| formula | symmetry | case | functional | result | lab value |
|---|---|---|---|---|---|
| Bi1 S3 Sb1 | - | two-dimensional structure | DFT-PBE | mean nearest-neighbour distance 2.754 Å; vertical height h between the lowest and highest atoms 6.583 Å; cell length a 3.982 Å; average S-site bond length (first coordination sphere) 2.833 Å | - |
| ordered PtSi₀.₂₅Ge₀.₇₅ | Pm, no. 6 | -2.4% biaxial strain in the (001) plane | DFT-PBE | longest Si–neighbour distance in the first coordination sphere 2.578 Å; out-of-plane strain normal to (001) 4.136 % | - |
| anti-Ruddlesden-Popper Sr₄Sb₂O | I4/mmm, no. 139 | - | DFT-PBE | c13 22.22 GPa; c33 72.33 GPa; c44 23.88 GPa; Poisson's ratio from the Hill-averaged bulk and shear moduli 0.226; longitudinal sound velocity vl (polycrystalline) 4.102 km/s; aggregate shear-wave velocity VS 2.439 km/s | - |
| Pb5ZrCr4O15 | Cmm2 | - | PBE+U | average volume per atom 13.2 Å^3/atom | - |
| Al1 Lu1 O6 Sc2 | P6̄m2, no. 187 | - | hybrid DFT (HSE06) | calculated smallest valence-to-conduction band gap at the same k-point 5.309 eV | - |
| Ge1 Hf1 O8 Zr2 | Cm, no. 8 | - | hybrid DFT (HSE06) | calculated band gap Eg 5.26 eV | - |
| Co1 Fe2 Mn1 Ni8 | P4/mmm, no. 123 | -4.5% uniaxial strain along [001] | DFT-PBE | average volume per atom 11.1 Å^3/atom | - |
| ordered LiTa₀.₅Nb₀.₅O₃ | I4mm, no. 107 | +0.75% biaxial strain in the (001) plane | BLYP | ΔE vs. the undeformed cell 1.002 meV per atom; avg. in-plane stress (+ = tension) 1.882 GPa | - |
| Ag2 Ge1 Li4 Zn1 | R3m, no. 160 | - | SevenNet-0 (machine-learned potential) | c44 11.40 GPa; Poisson's ratio from the Hill-averaged bulk and shear moduli 0.366; longitudinal sound velocity vl (polycrystalline) 3.538 km/s; aggregate shear-wave velocity VS 1.628 km/s; Debye temperature ΘD from the average sound velocity 217.4 K | - |
| SnSiGe2 | R3m | -2% biaxial strain in the (0001) plane | GFN1-xTB (tight binding) | ΔE vs. the undeformed cell 8.178 meV per atom; avg. in-plane stress (+ = tension) -2.470 GPa | - |
| rutile SnO2 | P42/mnm | -0.8% biaxial strain in the (001) plane | DFT-PBE | average volume per atom 12.4 Å^3/atom | unstrained SnO2 (P42/mnm): volume = 11.91 Å³/atom (diffraction) |
| Au1 Ni1 Sn2 | P3m1, no. 156 | - | PET-OMat-S (machine-learned potential) | c44 40.93 GPa; Poisson's ratio from the Hill-averaged bulk and shear moduli 0.350; longitudinal sound velocity vl (polycrystalline) 3.569 km/s; aggregate shear-wave velocity VS 1.714 km/s; Debye temperature ΘD from the average sound velocity 210.6 K | - |